Benchmark for tetragonal inverse Heusler Mn2RhSn

Net moment
- expt.: 0.4925 μB (saturation moment per atom, inverse tetragonal Heusler, 1.8 K, SQUID magnetometry)
- calculated, r²SCAN: 0 μB/atom
- calculated, GGA-PBE: 0.177 μB/atom
- calculated, r2SCAN+rVV10: 0 μB/atom